First-principles data

AgVO3 (space group #227) by DFT-PBE => VRH shear modulus G 31.15 GPa, Hill Young's modulus E_H 87.10 GPa, single-crystal elastic constant C11 164.7 GPa, single-crystal elastic constant C12 131.2 GPa, single-crystal elastic constant C44 47.07 GPa
Pd3Ag3Ge2 (space group #166), under 4 GPa pressure by DFT (LDA) => calculated band gap 0.00 eV
SrSc2NiO5 (space group #140) by PBE+U => cell volume per atom 11.7 Å³ per atom
Ge2V2Te5 (space group #164), -1.5% biaxial strain parallel to (0001) by rVV10 => unit cell dimension a 4.062 Å, c 16.84 Å, density 6.109 g/cm3, mean nearest-neighbour distance 2.856 Å, shortest bond length from Ge to its first coordination sphere 2.973 Å, longest Ge–neighbour distance in the first coordination sphere 3.009 Å
Na3GaF6 (space group #225) by AM05 => CBM effective mass 0.55 mₑ
BiRuO3 (space group R3c), at 5 GPa by DFT-PBEsol => unit cell dimension a 5.700 Å, c 12.24 Å, density 10.36 g/cm3, mean nearest-neighbour distance 2.082 Å, average distance from the Ru site to its 6 nearest neighbors 2.029 Å
NaCuH2S2 (space group #49), +0.5% biaxial strain parallel to (010) by DFT-r2SCAN => calculated band gap 2.08 eV
Al3BN4 (space group #215), +2.4% biaxial strain parallel to (001) by HSE06@PBE => calculated direct gap E_g,dir 4.355 eV
SnGeN2 (space group #46), +0.5% biaxial strain parallel to (001) by DFT-PBE => longest Ge–neighbour distance in the first coordination sphere 1.932 Å, out-of-plane strain normal to (001) -0.199 %
Ba2BiNbO6 (space group P4/mmm) by AM05 => calculated band gap 0.00 eV; vs experiment: Ba2BiNbO6 (double perovskite, R-3): band gap = 2.8 eV (film, 300 K, UV-vis-NIR absorption)
GaAlNSb (space group P3m1) by vdW-DF-cx (remark: doubtful) => mean Fermi velocity ⟨v_F⟩ 7.949 10⁵ m/s
Ga6AlN7 (space group #12), -0.5% biaxial strain parallel to (100) by DFT-r2SCAN => cell volume per atom 9.2 Å³ per atom
orthorhombic tridymite (SiO2) (space group #20) by DFT-PBEsol => CBM effective mass 0.55 mₑ; vs experiment: SiO2 (amorphous): electron mass = 0.5 m_e (film, tunnelling effective mass, thermally grown thin oxide, Fowler-Nordheim tunnelling)
ScInGa2O6 (space group R3) by DFT-PBEsol (remark: doubtful) => hole effective mass (harmonic mean over directions) 1.937 mₑ
TaNbO5 (space group #25) by DFT-PBE => CBM effective mass 0.72 mₑ
Zn2STe (space group #160) by PBE+D3 (remark: doubtful: the gap is so narrow that the bands may be inverted) => CBM effective mass 0.10 mₑ
Li4Cl3Br (space group #123) by DFT-PBEsol => calculated direct gap E_g,dir 3.860 eV
RbTiSSe (space group #25) by SevenNet-0 (machine-learned potential) => formation energy per atom -1.16 eV atom⁻¹
PdNiAu2Sn4 (space group #164), -1.2% biaxial strain parallel to (0001) by DFT-PBEsol => cell volume per atom 19.8 Å³ per atom
InBP2 (space group #156) by r2SCAN+D3(BJ) => cell volume per atom 17.9 Å³ per atom
AlBN2 (space group #160), (0001) biaxial strain, ε_∥ = +2%, ε_⊥ = 0 by DFT-r2SCAN => calculated band gap 3.78 eV
GeZrO4 (space group #65) by PW91 => cell volume per atom 11.6 Å³ per atom; vs experiment: GeZrO4 (I41/a): volume = 10.41 Å³/atom (diffraction)
CoFe (space group #74) by MACE-MPA-0 (machine-learned potential) => ΔE relative to the R-3m configuration -1.560 meV/atom
cubic KTaO3, -1% biaxial strain parallel to (001) by DFT-PBEsol (remark: without LO-TO splitting) => highest Γ-point phonon frequency 564 cm-1; vs experiment: unstrained KTaO3 (Pm-3m): highest zone-centre phonon = 546 cm⁻¹ (single crystal, 300 K, hyper-Raman scattering)